PBEsol predicts that the lithium indium silicide LiInSi (F4̄3m) (remark: doubtful: the gap is so narrow that the bands may be crossed or inverted) has a calculated smallest direct gap of 0.612 eV.
GW (G₀W₀@PBE) predicts that the potassium tin phosphide KSnP (P6₃mc) (on the lattice of KSnAs) has a calculated smallest direct gap of 0.950 eV.
GW (G₀W₀@PBEsol) predicts that AlGa₂P₂Sb (I4̄m2) has a calculated smallest direct gap of 1.182 eV.
HSE06@PBE predicts that wurtzite TeZn (-2.4% biaxial strain in the (0001) plane) has a calculated smallest direct gap of 2.245 eV. Experimentally, TeZn (P63mc) has a band gap of 2.3 eV (nanostructure, micro-photoluminescence of single nanowires at room temperature).
GW (G₀W₀@PBE) gives rock salt CaTe (Fm3̄m) a calculated smallest direct gap of 3.921 eV.
r2SCAN+rVV10 predicts that AsB₃N₂ (I4̄m2) (-1% uniaxial strain along [100]) has a calculated smallest direct gap of 1.103 eV.
GW (G₀W₀@PBE) gives CuAu-ordered GaAlAs2 (P-4m2) (-3.6% uniaxial strain along [001]) a calculated smallest direct gap of 1.661 eV.
HSE06@PBE gives Au2S (Pn-3m) (+2% biaxial strain in the (001) plane) a calculated smallest direct gap of 2.382 eV.
HSE06@PBE gives Ba₂ClN (R3̄m) a calculated smallest direct gap of 2.047 eV.
HSE06@PBE gives stishovite (O₂Si) (at 4 GPa) a calculated smallest direct gap of 7.763 eV. As measured, O2Si (P42/mnm) at ambient pressure has an optical gap of 8.75 eV (single crystal, 290 K, optical absorption threshold).
HSE06 gives C₂GeZr (P3m1) (on the lattice of ZrSiC2) a calculated smallest direct gap of 1.890 eV.
HSE06@PBE gives cubic CdF₂ (on the lattice of CaF2) a calculated smallest direct gap of 5.582 eV. Experiment gives unstrained CdF2 (Fm-3m) a smallest direct gap of 8.4 eV.